Computed values

Ge2STe3 (Cm) (+1.6% biaxial strain in the (001) plane, other dimensions held) was studied in r2SCAN+D3(BJ), where its nearest-neighbor distance averaged over all atoms equals 2.429 angstrom, its minimum first-shell coordination distance d_min of Ge equals 2.262 angstrom and its first-shell Ge bond distance (max.) equals 2.262 angstrom.

Within SCAN+rVV10, InGa4As4Sb (Cm) (remark: doubtful: it includes the strain energy of another functional's geometry) is found to have a heat of formation of -0.28 eV/atom.

Within vdW-DF-cx, HfSe2I2 (C2/m) is found to have a theoretical E_g of 1.25 eV.

Within LDA (VWN), Mo2SSe2Te (P3m1) (on the lattice of Sn2SSe2Te) is found to have a net magnetization of 0.33 μB per atom.

YCo2Si2 (I4/mmm) was studied in r²SCAN, where its bulk resistivity at room temperature equals 12.1 μΩ·cm.

Within r²SCAN, AgIn2 (Fm-3m) is found to have a bulk resistivity at room temperature of 8.3 μΩ·cm.

Within PET-OMAD-S (machine-learned potential), HgZn3S3Se (R3m) (remark: without LO-TO splitting) is found to have a maximum zone-center phonon frequency (no LO-TO splitting) of 331 cm⁻¹.

CoPtNiSi3 (R3m) was studied in r2SCAN+rVV10, where its density of states within about 0.2 eV of the Fermi energy equals 0.478 states/eV per atom.

Within PBEsol, NaHf2N3 (P-3m1) (+1% biaxial strain in the (0001) plane, other dimensions held) is found to have a strain-induced change in total energy of 3.485 meV atom⁻¹ and a ⟨σ_∥⟩ (tension positive) of 4.767 GPa.

Within r2SCAN+rVV10, CdSnS2 (Amm2) (on the lattice of PbSnS2) is found to have a lowest Γ-point phonon frequency excluding acoustic modes (imaginary reported as negative) of -108.0 cm⁻¹.

Within r²SCAN, GeSiC (P3m1) (at 6 GPa) is found to have a relative change in volume ΔV/V_0 of -4.026 %.

Mg4Zn2S4TeSe (Cm) (+3% shear strain between [001] and [010]) was studied in HSE06, where its theoretical E_g equals 3.48 eV.

Within r²SCAN, HfRuAl2 (F-43m) is found to have a volume of 15.6 A^3/atom.

HfZrLiZn (P4mm) was studied in optB88-vdW, where its heat of formation equals 0.06 eV/atom.

Hg4SiGe3Se4 (Cm) was studied in PBEsol, where its highest Γ-point phonon frequency of the simulation cell equals 261.3 cm⁻¹.

H3OCl (R3m) was studied in r2SCAN+D3(BJ), where its highest Γ-point phonon frequency of the simulation cell equals 3030 cm⁻¹.

Within PBEsol, NbVC (P21/m) is found to have a volume of 12.3 A^3/atom.

In3BiTe4 (I4/mmm) was studied in PET-OMat-S (machine-learned potential), where its incompressibility equals 33 GPa.

Within PBEsol, Ga4CN2O (I-42m) (on the lattice of Al4CN2O) is found to have a theoretical direct gap E_g,dir of 2.072 eV.

Ba2ZnPb (Fm-3m) was studied in MS1, where its volume equals 37.3 A^3/atom.

V4SnO2Se (P-6m2) was studied in r²SCAN, where its heat of formation equals -0.97 eV/atom.

Ga4In2PSb5 (P3m1) (-2.4% biaxial strain in the (11-20) plane) was studied in r²SCAN, where its lattice parameter a equals 4.302 angstrom, its c-axis length equals 20.94 angstrom, its theoretical density equals 5.570 g cm⁻³, its nearest-neighbor distance averaged over all atoms equals 2.589 angstrom, its minimum first-shell coordination distance d_min of Sb equals 2.604 angstrom and its first-shell Sb bond distance (max.) equals 2.768 angstrom.

Within PET-OMat-S (machine-learned potential), Be2STe (I-42d) (+2.4% biaxial strain in the (001) plane) is found to have a strain-induced change in total energy of 7.637 meV atom⁻¹ and a ⟨σ_∥⟩ (tension positive) of 2.743 GPa.

Within HSE06, Fe2CoZn (P4mm) is found to have a volume of 12.4 A^3/atom.

BiSeI (C2/m) was studied in PET-OMAD-S+D3(BJ) (machine-learned potential), where its volume equals 29.5 A^3/atom. Experiment gives BiSeI (Pnma) a volume of 32.34 Å³/atom (293 K, diffraction).

Within r²SCAN, V3Ru (Immm) is found to have a theoretical density of 8.008 g cm⁻³, a nearest-neighbor distance averaged over all atoms of 2.562 angstrom, a lattice parameter a of 2.965 angstrom, a b lattice parameter of 4.179 angstrom, a c-axis length of 8.497 angstrom and a mean V-site bond distance (CN = 8) of 2.577 angstrom.

RbC2O2 (C2/m) was studied in PBEsol, where its volume equals 16.7 A^3/atom.

Within PBEsol, Ta5Cr (C2/m) (+2% uniaxial strain along [001]) is found to have a volume of 16.7 A^3/atom.

Within TM, MoRh (Cmmm) is found to have a volume of 14.5 A^3/atom.

Within MACE-MPA-0 (machine-learned potential), CeCuOSe (P4/nmm) is found to have a lowest Γ-point phonon frequency excluding acoustic modes (imaginary reported as negative) of 57.18 cm⁻¹.

Ta3W5 (P4/mmm) was studied in r²SCAN, where its bulk resistivity at room temperature equals 5.0 μΩ·cm.

Within PBEsol, Ti2InN (R3m) is found to have a volume of 14.0 A^3/atom.